1. AgPd2Se3 (P-3m1): Boltzmann equation in r2SCAN wave-like tunneling fraction of the lattice thermal conductivity at 300 K from the Boltzmann transport equation with r2SCAN 15.34 %, mean relative phonon linewidth at 300 K (BTE, r2SCAN) 2.98 %
2. YCrGeO5 (Pbam): r2SCAN+U, with HSE06's ε∞ static k value 12.0
3. BiCdO3 (R3, no. 146): r2SCAN meta-GGA α_V/3 at 300 K (r2SCAN, full QHA) 8.6 ppm/K, absolute ratio of negative- to positive-Grüneisen mode contributions to thermal expansion at 300 K, calculated with r²SCAN 3 %
4. Pr3ScO6 (R-3, no. 148): HSE06 hybrid DFT average volume per atom 16.0 Å³/atom
5. MgInGaO4 (P4122, no. 91): HSE06, on the structure from r2SCAN, of the electrons alone, at long wavelengths birefringence Δn calculated with HSE06 0.001, HSE06 refractive index 1.891
6. Kurrol's salt (NaPO3) (P21/c, no. 14): r2SCAN meta-GGA shear modulus 24 GPa, elastic modulus 60 GPa
7. Ba2Mg3H10 (C2/m, no. 12): r2SCAN with independent particles and HSE06's gap, where absorption reaches 1 per μm (remark: by direct transitions alone, 0.47 eV above the indirect gap) threshold energy hν for an absorption coefficient of 1 per micron 4.49 eV
8. AuGaSe2 (I-42d, no. 122), (102) surface plane: r2SCAN+rVV10 (remark: perhaps lowered by a distortion) specific surface energy 0.31 J/m2
9. Sc2S3 (Fddd), gap: G0W0, wavelength: 589, thickness: 500: r2SCAN with independent particles and G0W0's gap, where absorption reaches 1 per μm (remark: 0.75 eV above the gap) threshold energy hν for an absorption coefficient of 1 per micron 3.25 eV
10. TiTa3 (Amm2): r2SCAN meta-GGA mass density 13.76 g/cc, energy relative to the most stable decomposition products 45 meV/atom, cohesion energy 7.10 eV/atom, density of states at the Fermi energy 1.21 per eV per atom
11. CdGaSbTe (Pmn21): HSE06 hybrid DFT calculated E_g^dir 1.05 eV
12. HfZr2N4 (Pnma), (111) surface: r2SCAN+rVV10 specific surface energy 2.12 J/m2
13. MnNi3Ga (C2/c, no. 15), (110) surface plane: r2SCAN meta-GGA vacuum work function 4.53 eV
14. double perovskite La2FeCrO6 (P21/c, no. 14): r2SCAN+U maximum on-site magnetic moment 3.93 Bohr magnetons, saturation magnetisation μ_0M_s 0.00 T, lowest energy among non-FM spin configurations, referenced to FM -110 meV per magnetic atom
15. Pd8CuSb2 (Immm): Ziman's formula (on r2SCAN's electron-phonon coupling, with PBEsol's spin-orbit correction) relative increase in electron-phonon resistivity with temperature at 300 K in r²SCAN (spin-orbit correction included, if any) 0.348 % per K
16. rhombohedral perovskite PrAlO3: the Bethe-Salpeter equation (on r2SCAN's bands) BSE-calculated electron–hole binding energy of the lowest-lying spin-singlet exciton 0.339 eV, exciton singlet–triplet splitting 21.7 meV, energy spacing from the lowest singlet exciton (S_1) to the first nondark one 298 meV
17. α-Y2Si2O7: r2SCAN meta-GGA mean free path above which phonons carry half of the heat at 300 K (Boltzmann transport, r²SCAN) 8.5 nm, relative weight of four-phonon processes in the scattering of heat-conducting phonons at 300 K (r2SCAN Boltzmann transport) 9.0 %
18. InSiS3 (P-31m, no. 162): r2SCAN+rVV10 largest principal value of the lattice thermal conductivity tensor at 300 K from r²SCAN with van der Waals interactions 6.9 W/m-K
19. Bi17W3O34 (P1, no. 1): r2SCAN+U+rVV10 minimum optical vibrational frequency 33 1/cm
20. IrGeAs (Pmn21, no. 31): r2SCAN meta-GGA frequency increase Δω of the highest Raman mode on a linear contraction of 1% 12.2 1/cm
21. chalcopyrite ZnSiAs2 (I-42d): an independent-particle absorption spectrum (r2SCAN+rVV10, shifted to HSE06's gap) calculated optical absorption edge minus bandgap 0.51 eV, birefringence at 589 nm 0.100, refractive index n (λ = 589 nm) 3.72; vs measured: refractive index = 3.1 (experimental value quoted from a compilation)
22. ZrMo3N4 (Pm-3m, no. 221), wavelength: 633, thickness: 10: GGA-PBEsol plasma energy (minimum over polarisation directions) 7.07 eV, ratio of the two largest principal plasma energies (smaller/larger) 1, reflectivity at 633 nm 85 %, LSPR quality factor −ε′/ε″ (λ = 633 nm) 2.49, lightness in CIE L*a*b* colour space 86, colour coordinate a* 10
23. Sr4ZrN4 (P-1): r2SCAN+rVV10 phonon thermal conductivity κ_ph in the direction where it is highest, from the Boltzmann equation with r2SCAN at 300 K 3.31 W/m-K
24. Hf4ZrC4 (P-1, no. 2), anion: C: r2SCAN meta-GGA hydrolysis reaction energy ΔE for CH4 generation -2.61 eV per H₂O
25. Sc2NiIn8 (P4/mmm, no. 123): r2SCAN meta-GGA E_f -0.34 eV/atom
26. BaNiF4 (Cmc21, no. 36): Boltzmann equation in r2SCAN+U relative contribution of phonon coherences to the lattice thermal conductivity at 300 K (BTE, r2SCAN+U) 22.99 %, average phonon linewidth-to-frequency ratio at 300 K from the Boltzmann transport equation with r2SCAN+U 6.54 %
27. NaCl-type BaPo: r2SCAN meta-GGA average volume per atom 46.7 Å³/atom
28. Ba5Nb4O15 (P-3m1), (0001) surface: r2SCAN+rVV10 ionization potential (IP) 5.12 eV
29. GaAlSb2 (P-4m2, no. 115): a fit to the RPA's screening (on r2SCAN's bands) range-separation parameter 1.14 Å⁻¹
30. YAP (YAlO3), (112) surface plane: r2SCAN meta-GGA ionization potential (IP) 6.65 eV
31. CdZnTe2 (I-42d): HSE06 with spin-orbit coupling calculated band gap 1.51 eV
32. La5B2N6 (C2/m, no. 12): phonons alone in r2SCAN, at 300 K electronic mean free path ℓ at T = 300 K calculated with r²SCAN 11.8 nm